DFT results

Ba2LaBiO6 in C2/m, -1.5% uniaxial strain along [010] by r2SCAN meta-GGA => strain energy E$_s$ 1.625 meV per atom, σ (uniaxial, tension positive) -2.036 GPa
tetragonal TiNi$_2$Si$_2$ in No. 127 by DFT (PBEsol) => formation enthalpy -0.60 eV/atom
wurtzite zinc telluride in No. 186, [11$\bar{2}$0]–[0001] shear strain: +1.2% by Stillinger-Weber (force field) => strain energy E$_s$ 0.236 meV per atom, tangential stress 0.223 GPa
rhombohedral NaH$_3$N$_3$C$_3$O$_3$Cl in No. 160, biaxially strained by -2.25% in the (0001) plane, cell otherwise fixed by DFT (PBEsol) => strain energy E$_s$ 3.081 meV per atom, mean biaxial stress (tension positive) -1.671 GPa
Hf2Si2TeSe in P4mm by PET-MAD-S 1.6 (machine-learned potential) => single-crystal elastic constant C44 43.04 GPa, ν$_{VRH}$ 0.159, speed of sound (longitudinal, polycrystalline) 3.782 km s⁻¹, isotropic aggregate V$_S$ 2.409 km s⁻¹, Debye temperature from elastic constants 287.2 K
trigonal Pt$_3$SSe$_3$Te$_2$ in No. 156 by r2SCAN meta-GGA (remark: doubtful: it includes the strain energy of another functional's geometry) => formation enthalpy -0.39 eV/atom
rhombohedral vanadium disulfide in No. 166 by HSE06+D3(BJ) (remark: without LO-TO splitting) => highest Γ-point phonon frequency 444 cm⁻¹; vs measured: VS2 (P-3m1): highest zone-centre phonon = 390 cm⁻¹ (powder, 5 K, far-infrared absorption in a CsI pellet)
trigonal ZrTi$_4$VN$_6$ in No. 156 by r²SCAN+SOC (remark: doubtful: it includes the strain energy of another functional's geometry) => formation enthalpy -1.78 eV/atom